NTaW [P4/nmm, No. 129]
functional: r2SCAN
D(E) averaged from about 0.2 eV below to about 0.2 eV above EF: 0.242 states/eV per atom

bütschliite C2CaK2O6
functional: PBEsol
calculated band gap: 4.40 eV

bcc V
functional: LAK
V/N: 14.0 Å3/atom
expt.: volume = 13.83 Å³/atom (diffraction)

zinc-blende AsGa [F-43m, No. 216], biaxially strained by +1.5% in the (111) plane
functional: PET-OMat-S (machine-learned potential)
mean phonon thermal conductivity κph at a temperature of 300 K: 27.14 W/(m·K)
κ_lat ⊥ c at 300 K: 26.77 W/(m·K)
phonon thermal conductivity along the c-axis at 300 K: 27.86 W/(m·K)
κl,avg (300 K, no isotope scattering): 27.68 W/(m·K)
expt.: AsGa (F-43m): thermal conductivity = 0.45 W/(cm K) (n-type); unstrained AsGa (F-43m): thermal conductivity = 0.46 W/(cm K) (300 K)

wurtzite BN, biaxially strained by -2% in the (10-10) plane
functional: non-SCC DFTB (tight binding)
strain energy per atom: 12.39 meV atom⁻¹
half-trace of the in-plane stress tensor (compression negative): -16.46 GPa

TiTaCu2 [P4/mmm], on the lattice of TiTaRu2
functional: PET-OMat-S (machine-learned potential)
remark: without LO-TO splitting
highest-frequency Γ mode without LO–TO splitting: 205 cm^-1

rutile O2Sn [P42/mnm, No. 136], +1% [001] uniaxial strain
functional: GW (G0W0@PBE)
calculated direct band gap: 2.299 eV
expt.: unstrained O2Sn (P42/mnm): band gap = 3.6 eV (300 K, optical)

KLi2Sb [Fm-3m]
functional: LDA
harmonic average of the effective mass of holes over crystal directions: 0.221 m0

CHfN2Ti2 [I4/mmm, No. 139]
functional: PBEsol
K0: 276 GPa

AlGaInP3 [P3m1, No. 156]
functional: GFN1-xTB (tight binding)
V/N: 23.2 Å3/atom

sphalerite SeZn, -2% [111] uniaxial strain
functional: r2SCAN
V/N: 22.5 Å3/atom
expt.: unstrained SeZn (F-43m): volume = 22.55 Å³/atom (diffraction)

zinc-blende BeTe, +1% [111] uniaxial strain
functional: GFN1-xTB (tight binding)
V/N: 21.6 Å3/atom

YGaN2 [P-4m2]
functional: optB88-vdW
electron band mass: 0.21 m0

AlInO3 [R3m, No. 160], +2.4% (0001) biaxial strain, out-of-plane dimension fixed
functional: MACE-MPA-0 (machine-learned potential)
strain energy per atom: 15.74 meV atom⁻¹
half-trace of the in-plane stress tensor (compression negative): 8.859 GPa

NbW [P4/nmm, No. 129], superlattice with a 4 + 4 repeat
functional: PBEsol
intrinsic resistivity at 300 K: 8.6 micro-ohm cm

L12 Ni3Si, -0.8% [111] uniaxial strain
functional: PET-MAD-S 1.6 (machine-learned potential)
V/N: 10.4 Å3/atom